VIr3 (space group P63/mmc)
functional: PBEsol
ab-plane electron-phonon resistivity at room temperature: 13.48 μΩ-cm
phonon contribution to the c-axis resistivity at room temperature: 9.013 μΩ-cm
λ_ep: 0.239
electron mean free path λ (300 K): 13.13 nm

LaHfP₂ (space group R3̄m), lattice parameters set to SrHfP₂ values
functional: PBEsol
ab-plane electron-phonon resistivity at room temperature: 18.09 μΩ-cm
phonon contribution to the c-axis resistivity at room temperature: 21.02 μΩ-cm
λ_ep: 0.325
electron mean free path λ (300 K): 8.403 nm

NbPt3 (space group P4/mmm), on the lattice of MoPt3
functional: PBEsol
ab-plane electron-phonon resistivity at room temperature: 7.049 μΩ-cm
phonon contribution to the c-axis resistivity at room temperature: 19.43 μΩ-cm
λ_ep: 0.429
electron mean free path λ (300 K): 7.886 nm

VMoAs₂ (space group P3̄m1)
functional: r2SCAN
ab-plane electron-phonon resistivity at room temperature: 45.30 μΩ-cm
phonon contribution to the c-axis resistivity at room temperature: 25.17 μΩ-cm
λ_ep: 0.346
electron mean free path λ (300 K): 4.579 nm

BaMgAu₂Ga (space group I4̄m2)
functional: r2SCAN
ab-plane electron-phonon resistivity at room temperature: 23.11 μΩ-cm
phonon contribution to the c-axis resistivity at room temperature: 62.46 μΩ-cm
λ_ep: 0.542
electron mean free path λ (300 K): 5.683 nm

BaMgAu2Al2 (space group P-3m1)
functional: r2SCAN
ab-plane electron-phonon resistivity at room temperature: 9.539 μΩ-cm
phonon contribution to the c-axis resistivity at room temperature: 425.1 μΩ-cm
λ_ep: 0.347
electron mean free path λ (300 K): 11.85 nm

Zr2Si (space group P-62m)
functional: r2SCAN
ab-plane electron-phonon resistivity at room temperature: 91.28 μΩ-cm
phonon contribution to the c-axis resistivity at room temperature: 20.30 μΩ-cm
λ_ep: 0.270
electron mean free path λ (300 K): 6.537 nm
expt.: Zr2Si (tetragonal, I4/mcm): resistivity = 49.4 μΩ cm

TiReSi (space group P6̄2m)
functional: r2SCAN
ab-plane electron-phonon resistivity at room temperature: 92.06 μΩ-cm
phonon contribution to the c-axis resistivity at room temperature: 31.45 μΩ-cm
λ_ep: 0.263
electron mean free path λ (300 K): 6.756 nm

CuNi₂Si (space group I4/mcm), lattice parameters set to PtNi₂Si values
functional: r2SCAN
ab-plane electron-phonon resistivity at room temperature: 25.25 μΩ-cm
phonon contribution to the c-axis resistivity at room temperature: 10.94 μΩ-cm
λ_ep: 0.304
electron mean free path λ (300 K): 7.017 nm

HfTaNbC3 (space group I4mm)
functional: r2SCAN
ab-plane electron-phonon resistivity at room temperature: 32.61 μΩ-cm
phonon contribution to the c-axis resistivity at room temperature: 20.76 μΩ-cm
λ_ep: 0.926
electron mean free path λ (300 K): 3.701 nm

AuPdSn (space group P4/nmm)
functional: r2SCAN
ab-plane electron-phonon resistivity at room temperature: 14.54 μΩ-cm
phonon contribution to the c-axis resistivity at room temperature: 11.61 μΩ-cm
λ_ep: 0.482
electron mean free path λ (300 K): 8.223 nm

Ti₇TaC₄ (space group R3m)
functional: r2SCAN
remark: doubtful
ab-plane electron-phonon resistivity at room temperature: 57.40 μΩ-cm
phonon contribution to the c-axis resistivity at room temperature: 66.29 μΩ-cm
λ_ep: 0.520
electron mean free path λ (300 K): 7.930 nm

TiHfN₂ (space group R3̄m)
functional: PBEsol
ab-plane electron-phonon resistivity at room temperature: 16.26 μΩ-cm
phonon contribution to the c-axis resistivity at room temperature: 17.91 μΩ-cm
λ_ep: 0.689
electron mean free path λ (300 K): 4.328 nm

YCoGa5 (space group P4/mmm)
functional: r2SCAN
ab-plane electron-phonon resistivity at room temperature: 11.87 μΩ-cm
phonon contribution to the c-axis resistivity at room temperature: 25.46 μΩ-cm
λ_ep: 0.288
electron mean free path λ (300 K): 12.11 nm

BaCuSn₃ (space group I4mm)
functional: r2SCAN
ab-plane electron-phonon resistivity at room temperature: 12.18 μΩ-cm
phonon contribution to the c-axis resistivity at room temperature: 78.11 μΩ-cm
λ_ep: 0.303
electron mean free path λ (300 K): 13.86 nm

ZnNi₄AlP (space group P4/mmm)
functional: r2SCAN
ab-plane electron-phonon resistivity at room temperature: 20.02 μΩ-cm
phonon contribution to the c-axis resistivity at room temperature: 10.65 μΩ-cm
λ_ep: 0.342
electron mean free path λ (300 K): 8.075 nm

Au5Cu3 (space group P4/mmm)
functional: r2SCAN
ab-plane electron-phonon resistivity at room temperature: 3.350 μΩ-cm
phonon contribution to the c-axis resistivity at room temperature: 4.258 μΩ-cm
λ_ep: 0.219
electron mean free path λ (300 K): 25.80 nm

SrRu₂P₂ (space group I4/mmm)
functional: r2SCAN
ab-plane electron-phonon resistivity at room temperature: 22.25 μΩ-cm
phonon contribution to the c-axis resistivity at room temperature: 24.75 μΩ-cm
λ_ep: 0.290
electron mean free path λ (300 K): 9.365 nm

RuCuNiAl3 (space group P3m1)
functional: r2SCAN
ab-plane electron-phonon resistivity at room temperature: 17.20 μΩ-cm
phonon contribution to the c-axis resistivity at room temperature: 17.33 μΩ-cm
λ_ep: 0.520
electron mean free path λ (300 K): 7.769 nm

BaZn₂Al₃ (space group P6/mmm)
functional: r2SCAN
ab-plane electron-phonon resistivity at room temperature: 14.76 μΩ-cm
phonon contribution to the c-axis resistivity at room temperature: 13.14 μΩ-cm
λ_ep: 0.475
electron mean free path λ (300 K): 9.820 nm

Zr2Ta2Pt (space group I4/mmm)
functional: r2SCAN
ab-plane electron-phonon resistivity at room temperature: 26.43 μΩ-cm
phonon contribution to the c-axis resistivity at room temperature: 37.81 μΩ-cm
λ_ep: 0.626
electron mean free path λ (300 K): 3.647 nm

Pt₂Ge (space group I4/mmm), lattice parameters set to Pt₂Si values
functional: r2SCAN
ab-plane electron-phonon resistivity at room temperature: 5.631 μΩ-cm
phonon contribution to the c-axis resistivity at room temperature: 3.805 μΩ-cm
λ_ep: 0.297
electron mean free path λ (300 K): 31.34 nm

Y₂S (space group P6₃mc)
functional: r2SCAN
remark: doubtful
ab-plane electron-phonon resistivity at room temperature: 146.1 μΩ-cm
phonon contribution to the c-axis resistivity at room temperature: 113.5 μΩ-cm
λ_ep: 0.609
electron mean free path λ (300 K): 3.131 nm

SrMg₃La₂ (space group P4/mmm)
functional: r2SCAN
ab-plane electron-phonon resistivity at room temperature: 67.51 μΩ-cm
phonon contribution to the c-axis resistivity at room temperature: 85.95 μΩ-cm
λ_ep: 0.447
electron mean free path λ (300 K): 3.802 nm

Zr₂GaN (space group P6₃/mmc)
functional: r2SCAN
ab-plane electron-phonon resistivity at room temperature: 27.91 μΩ-cm
phonon contribution to the c-axis resistivity at room temperature: 33.08 μΩ-cm
λ_ep: 0.468
electron mean free path λ (300 K): 6.507 nm

TaW₃ (space group P4/mmm)
functional: r2SCAN
ab-plane electron-phonon resistivity at room temperature: 4.087 μΩ-cm
phonon contribution to the c-axis resistivity at room temperature: 4.107 μΩ-cm
λ_ep: 0.176
electron mean free path λ (300 K): 26.53 nm

TaNbSi₂P₂ (space group P4mm)
functional: r2SCAN
ab-plane electron-phonon resistivity at room temperature: 45.55 μΩ-cm
phonon contribution to the c-axis resistivity at room temperature: 58.79 μΩ-cm
λ_ep: 0.306
electron mean free path λ (300 K): 7.785 nm

Ti₃Al (space group I4/mmm), lattice parameters set to Ti₃In values
functional: r2SCAN
ab-plane electron-phonon resistivity at room temperature: 43.73 μΩ-cm
phonon contribution to the c-axis resistivity at room temperature: 118.0 μΩ-cm
λ_ep: 0.442
electron mean free path λ (300 K): 3.071 nm
expt.: unstrained Ti3Al (P63/mmc): resistivity = 118 μΩ cm (295 K)

Lu₂S (space group P6₃mc)
functional: r2SCAN
ab-plane electron-phonon resistivity at room temperature: 139.0 μΩ-cm
phonon contribution to the c-axis resistivity at room temperature: 114.0 μΩ-cm
λ_ep: 0.663
electron mean free path λ (300 K): 2.104 nm

ZrTi2Ag (space group P4/mmm)
functional: r2SCAN
ab-plane electron-phonon resistivity at room temperature: 41.50 μΩ-cm
phonon contribution to the c-axis resistivity at room temperature: 61.15 μΩ-cm
λ_ep: 0.369
electron mean free path λ (300 K): 3.853 nm

CoPtW2P4 (space group P-3m1), on the lattice of CoNiW2P4
functional: PBEsol
ab-plane electron-phonon resistivity at room temperature: 26.63 μΩ-cm
phonon contribution to the c-axis resistivity at room temperature: 58.95 μΩ-cm
λ_ep: 0.463
electron mean free path λ (300 K): 6.142 nm

Pt₅AlP (space group P4/mmm)
functional: PBEsol
ab-plane electron-phonon resistivity at room temperature: 23.39 μΩ-cm
phonon contribution to the c-axis resistivity at room temperature: 14.87 μΩ-cm
λ_ep: 0.145
electron mean free path λ (300 K): 22.77 nm